## ordered In0.6Ga0.4Sb (space group I-4m2)
MACE-MPA-0 (machine-learned potential) results
average volume per atom: 33 A^3/atom

## CoPdSi4 (space group R-3m)
r2SCAN results
average volume per atom: 14 A^3/atom

## Ge6TeSe5 (space group Cm)
PET-MAD-S 1.6 (machine-learned potential) results
remark: doubtful: it relaxed to a cell whose proportions differ from the given one's by over 8%
average volume per atom: 25 A^3/atom

## ordered Fr2PdSb0.5As0.5 (space group Amm2)
PET-MAD-S 1.6 (machine-learned potential) results
average volume per atom: 39 A^3/atom

## Hf4Zn (space group Fmmm)
r2SCAN results
average volume per atom: 21 A^3/atom

## Sc5SiSe4S (space group C2/m)
PBEsol results
average volume per atom: 21 A^3/atom

## hafnium(IV) nitride (space group R-3m)
PBEsol results
average volume per atom: 12 A^3/atom
observed: Hf3N4 (I-43d): volume = 10.75 Å³/atom (diffraction)

## V4Cr4Mo (space group Cm)
vdW-DF2 results
average volume per atom: 13 A^3/atom

## Ti3Ru4Al intermetallic (space group I4/mmm)
PBEsol results
average volume per atom: 14 A^3/atom

## Ti3Cr2N5 (titanium chromium nitride) (space group Immm)
PBEsol results
average volume per atom: 9 A^3/atom

## LaRh6In5 intermetallic (space group Cmmm)
PBEsol results
average volume per atom: 17 A^3/atom

## ordered ScSe0.8S0.2 (space group Immm)
PBEsol results
average volume per atom: 19 A^3/atom

## ordered CuZn0.5Cd0.5GaS3 (space group P1)
HSE06 results
average volume per atom: 20 A^3/atom

## InRhF6 (indium rhodium fluoride) (space group C2/m)
PET-MAD-S 1.6+D3(BJ) (machine-learned potential) results
average volume per atom: 13 A^3/atom

## CuGeO3 (space group C2/m)
HSE06+D3 results
remark: not the ground state
average volume per atom: 12 A^3/atom
observed: CuGeO3 (Pmma): volume = 11.95 Å³/atom (diffraction)

## FePtMn6 intermetallic (space group P-6m2)
PBEsol results
average volume per atom: 11 A^3/atom